[DFT (r2SCAN)] YKS2 in R-3m, (0001) surface, alternative termination (remark: may be polar): surface formation energy = 1.4 J/m2
[DFT (r2SCAN)] NbDyRa2O6 in Fm-3m: formation energy from the elements = -3.3 eV/atom
[PBEsol] Si: silicon with 3 Si removed, in charge state −1, structure 37e1cb: ΔE vs. initial structure = 0.00 eV
[HISS] ThPbF8 in P-1: band gap calculated with HISS = 5.86 eV, computed HISS minimum direct gap minus fundamental gap = 0.08 eV
[the study of adsorption in HSE06 (starting from r2SCAN+rVV10's structures)] La2O2Se in P-3m1, (01-11) surface: ΔE_ads(CO) at the HSE06 level = -0.23 eV
[hybrid DFT (HSE06)] MgCaS2 in R-3m: computed Eg (direct) = 4.71 eV
[r2SCAN+rVV10] CdHgGeS4 in I-4: volume = 23 Å³/atom
[r2SCAN+rVV10] BaUO4 in I41/a: computed Eg (direct) = 1.97 eV
[r2SCAN+rVV10] PbLi2O3 in C2/m: volume = 11 Å³/atom
[DFT (r2SCAN)] NpWO6 in P-1: calculated density = 7.06 g/cm³, E_compound − E_competing phases = 33 meV atom⁻¹, atomization energy per atom = 6.28 eV/atom
[PBEsol] Al2O3: α-Al2O3 with 1 C and 2 H added, structure 7bd6e2: ΔE vs. initial structure = 0.17 eV
[band alignment in G0W0 (on r2SCAN's bands)] AlAsO3 in R-3, (0001) surface: G0W0 ionization potential = 7.61 eV, EA (G0W0) = 1.13 eV
[DFT (r2SCAN)] RhB in P63/mmc: calculated density = 9.35 g/cm³, E_compound − E_competing phases = -64 meV atom⁻¹, atomization energy per atom = 6.25 eV/atom, D(EF) = 0.13 per eV per atom
[RPBE] NpAs2 in P4/nmm, (001) surface: H adsorption energy (RPBE) = 0.02 eV
[PBEsol] SiO2: α-quartz with 1 N and 1 O added, structure b69cdb: ΔE vs. initial structure = -4.02 eV
[DFT (r2SCAN)] RhLa in Cmcm: calculated density = 8.51 g/cm³, E_compound − E_competing phases = 44 meV atom⁻¹, atomization energy per atom = 5.45 eV/atom, D(EF) = 0.33 per eV per atom
[r2SCAN+rVV10] HgBaO2 in R-3m: volume = 23 Å³/atom [measured: HgBaO2 (P6322): volume 20.59 Å³/atom (diffraction)]
[DFT (r2SCAN)] LaSrSb in I4/mmm (remark: the magnetic order is undecided): magnetic moment per atom = 0.2 μB per atom
[r2SCAN+rVV10] MgPo in F-43m: formation energy from the elements = -0.7 eV/atom
[rev-vdW-DF2] Te3I in P4/nmm: calculated density = 5.98 g/cm³, D(EF) = 0.717 per eV per atom
[r2SCAN+rVV10] NP-SnPdLa: formation energy from the elements = -1.0 eV/atom
[r2SCAN+rVV10] Au3Zr4Na2 in I4/mmm, (001) surface: work function = 3.1 eV
[DFT (r2SCAN)] C15 LaNi2 in Fd-3m: formation energy from the elements = -0.3 eV/atom [measured: LaNi2 (phase not stated): formation enthalpy -59.9 kJ/mol]
[r2SCAN+rVV10] CaGeCl4 in C2/m: hole self-trapping energy = 1.07 eV, depth of the in-gap state of the self-trapped hole = 2.52 eV